Ba2CaPd3O6 (Fmmm): theory against experiment

Volume: measured: 15.55 Å³/atom (diffraction) | calculated: r²SCAN+rVV10 15.47 Å³/atom; r2SCAN meta-GGA 15.73 Å³/atom